- AgGeSb₂Te₅ in P3m1, trigonal: r2SCAN+D4 volumetric mass density 6.79 g cm⁻³, density of states at the Fermi energy 0.42 per eV per atom
- HfO2: monoclinic HfO2 with 1 Ag, 2 N and 1 H added, and 3 O removed, structure 01d19d: PBEsol ΔE vs. initial structure -0.57 eV
- AgLaSi in I4₁md, tetragonal: r2SCAN volumetric mass density 6.38 g cm⁻³, decomposition energy (negative if stable) 52 meV atom⁻¹, cohesive energy per atom 4.39 eV atom⁻¹, density of states at the Fermi energy 0.69 per eV per atom
- Si₅O₂₅As₆ in R3̄, rhombohedral: r2SCAN V/N 13.1 Å³/atom
- lone Zr in HfO2, 2 nm on 1.25 nm of SiO2: HSE06 trap levels in multiphonon rate equations with Poisson's equation log10 threshold voltage drift (mV) -0.874
- Pb₂Pt₂Ac in P4/nmm, tetragonal: r2SCAN V/N 25.3 Å³/atom
- LaPtGa in Pnma: BEEF-vdW volumetric mass density 10.01 g cm⁻³, density of states at the Fermi energy 0.55 per eV per atom
- LuSi in Pnma, orthorhombic: PBE volumetric mass density 8.42 g cm⁻³, decomposition energy (negative if stable) -75 meV atom⁻¹, cohesive energy per atom 5.16 eV atom⁻¹, density of states at the Fermi energy 0.42 per eV per atom [measured: LuSi (Cmcm): density 8.461 g/cm³ (X-ray)]
- AlNiAc in P6̄2m, hexagonal: r2SCAN volumetric mass density 7.88 g cm⁻³, decomposition energy (negative if stable) 81 meV atom⁻¹, cohesive energy per atom 4.30 eV atom⁻¹, density of states at the Fermi energy 0.74 per eV per atom
- BaRb₂O₂ in P3̄m1, trigonal: r2SCAN+rVV10 V/N 24.2 Å³/atom
- GdIBrCl in C2/m, monoclinic: r2SCAN+rVV10 volumetric mass density 5.58 g cm⁻³, decomposition energy (negative if stable) 20 meV atom⁻¹, cohesive energy per atom 4.25 eV atom⁻¹
- In₂MgSe₄ (100) in I4̄, tetragonal: DD-RSH-CAM, with the vacuum from r2SCAN+rVV10 E_vac − E_VBM (DD-RSH-CAM) 7.44 eV, depth of the DD-RSH-CAM conduction band minimum below the vacuum level 4.63 eV
- CsPt5GaBi2 in P4/mmm: r2SCAN+rVV10 volumetric mass density 13.00 g cm⁻³, decomposition energy (negative if stable) -5 meV atom⁻¹, cohesive energy per atom 4.80 eV atom⁻¹, density of states at the Fermi energy 0.28 per eV per atom
- BiSCl (101) in Pnma, orthorhombic: r2SCAN+rVV10 γ_surf 0.25 J m-2
- Pd Σ5(210) GB + Y: PBE GB energy 0.566 J m-2, Rice–Wang embrittling potency -0.457 eV per solute, segregation energy of the least favorably bound solute -0.737 eV, expansion normal to the grain boundary 0.934 angstrom
- ZIF (M = Mg, 2-position = Cl, 4,5-positions = H): PBE-D3 optical refractive index 1.312, low-frequency dielectric constant 1.99, density (calc.) 0.852 g cm⁻³
- thenardite (Na2SO4) in Fddd: r2SCAN V/N 12.5 Å³/atom [measured: volume 12.67 Å³/atom (diffraction)]
- Ni₂ThSb₂ in P4/nmm, tetragonal: r2SCAN net magnetization 0.00 μB/atom
- MgLiCl₃ in R3̄, rhombohedral: r2SCAN+rVV10 enthalpy of formation -2.18 eV atom⁻¹
- BiNaO₃ in R3c, rhombohedral: r2SCAN volumetric mass density 7.06 g cm⁻³, cohesive energy per atom 3.61 eV atom⁻¹ [measured: BiNaO3 (R-3): density 6.5 g/cm³ (given as relative density)]
- ZrIr3Pt2Al2 in P4/mmm, (001) surface: r2SCAN γ_surf 2.38 J m-2
- ordered CsPt₂Cd₀.₅Zn₀.₅ in Pmma, orthorhombic: PBE net magnetization 0.00 μB/atom
- Ti3As4Se2S4 in P-3m1: r2SCAN enthalpy of formation -0.99 eV atom⁻¹
- ZnPtSc in Pnma, orthorhombic: r2SCAN net magnetization 0.00 μB/atom
- CdAl2O(BO3)2 in R32, (10-14) surface: r2SCAN+rVV10 ionisation potential (IP) with the slab's exchange-correlation functional 7.80 eV, electron affinity calculated with the slab's functional 3.54 eV
- w-BAs, gap: HSE06, wavelength: 589, thickness: 500: r2SCAN with independent particles and HSE06's gap, at long wavelengths index of refraction n(λ → ∞) at the independent-particle level 2.92, IPA birefringence Δn(0) in the static limit 0.081 [measured: BAs (F-43m): refractive index 3.04 (at 908 nm, Fabry-Perot interference)]
- Pt₂Ir₂OsNi₃ in P4/nmm, tetragonal: r2SCAN (remark: the magnetic order is undecided) maximum on-site magnetic moment 0.97 Bohr magnetons, spontaneous magnetization 0.36 T, absolute spin polarisation at the Fermi level 41 %, magnetic energy difference ΔE = E_other − E_FM (lowest-energy other order) 0.0 meV per magnetic atom
- Pa₂Th₂CsAs₅ in R3̄m, rhombohedral: PBE volumetric mass density 8.16 g cm⁻³, decomposition energy (negative if stable) 52 meV atom⁻¹, cohesive energy per atom 5.24 eV atom⁻¹, density of states at the Fermi energy 0.90 per eV per atom
- MgO: MgO with 2 B and 1 H added, and 3 Mg removed, in charge state −2, structure 787ac0: PBEsol ΔE vs. initial structure -3.59 eV
- ordered Ba₀.₅Ca₀.₅F₂ in R3̄m, rhombohedral: r2SCAN enthalpy of formation -4.15 eV atom⁻¹
- La₂SeBr₂ in R3̄m, rhombohedral: r2SCAN+rVV10 calculated bandgap energy 0.00 eV
- LaNBr in C2/m: r2SCAN+D4 volumetric mass density 5.38 g cm⁻³, decomposition energy (negative if stable) 91 meV atom⁻¹